Simulation summary

crystal & symmetry & theory & result & observed \\
\hline
monoclinic Cu$_2$ZrTe$_3$ & No. 11 & r2SCAN+rVV10 & per-atom electron population of the occupied Te(5p) states 4.5; centroid of the occupied Te 5p PDOS (E$_F$ = 0) -3.32 eV & - \\
tetragonal Ca$_2$CuIn$_6$Sn$_2$ & No. 123 & DFT (r2SCAN) & V$_{zz}$ at the Ca nucleus 0.87 ×10²¹ V/m²; electric field gradient asymmetry η at the calcium nucleus 0.00; absolute value of eQV_zz/h at the calcium nucleus 0.855 MHz; highest pure quadrupole resonance frequency of calcium 0.183 MHz; V$_{zz}$ at the Cu nucleus 0.30 ×10²¹ V/m²; electric field gradient asymmetry η at the copper nucleus 0.00 & - \\
Sr2Au4Ge3Si & P-4m2 & DFT (r2SCAN) & average Sr Bader charge 1.44 e; average Au Bader charge -0.89 e; average Ge Bader charge 0.12 e; average Si Bader charge 0.32 e & - \\
orthorhombic Ba$_3$P$_2$O & No. 55 & r2SCAN+rVV10 & minimum P–P interatomic distance 2.24 Å; d$_{NN}$(Ba–O) 2.53 Å & - \\
Tl2TiO3 & Pnma & DFT (r2SCAN) & Pugh ratio (K/G) 1.74; speed of sound (longitudinal) 2.51 km/s; transverse wave speed c$_T$ 1.43 km/s; average acoustic velocity 1.59 km/s; characteristic Debye temperature Θ 176 K; κ$_{min}$ 0.41 W/mK & - \\
orthorhombic HfCrCo & No. 74 & DFT (r2SCAN) & interband ε$_2$ averaged over 800–2500 nm 42 & - \\
triclinic TlFe$_2$AuCl$_8$ & No. 2 & hybrid DFT (HSE06) & computed smallest direct band-gap energy E$_g$,dir 2.86 eV; computed band gap including spin-orbit coupling 2.66 eV & - \\
cubic trimanganese silicide & No. 223 & DFT (r2SCAN) & log-log slope of magnetic moment versus volume 1.40; bulk modulus 80.9 GPa & - \\
MoCrNiIr & Pmmm & DFT (r2SCAN) & per-atom electron population of the occupied Ir(5d) states 7.9; centroid of the occupied Ir 5d PDOS (E$_F$ = 0) -3.72 eV & - \\
cubic Au$_3$HfTe$_4$ & No. 215 & r2SCAN+rVV10 & imaginary part of the interband dielectric function at 0.5 eV 14; imaginary part of the interband dielectric function at 0.75 eV 7.7; imaginary part of the interband dielectric function at 1 eV 3.4; imaginary part of the interband dielectric function at 1.25 eV 1.6; imaginary part of the interband dielectric function at 1.5 eV 0.77; imaginary part of the interband dielectric function at 2 eV 2.4 & - \\
orthorhombic Y$_2$CoIrGa & No. 44 & DFT (r2SCAN) & per-atom electron population of the occupied Ga(4s) states 1.2; centroid of the occupied Ga 4s PDOS (E$_F$ = 0) -6.87 eV; per-atom electron population of the occupied Ga(4p) states 2.4; centroid of the occupied Ga 4p PDOS (E$_F$ = 0) -2.72 eV & - \\
orthorhombic lanthanum orthotellurate & No. 19 & r2SCAN + spin-orbit coupling & r2SCAN+SOC band gap 3.87 eV & optical gap = 4.3 eV (roughly, at an unstated temperature, from a diffuse-reflectance Tauc plot, on a powder) \\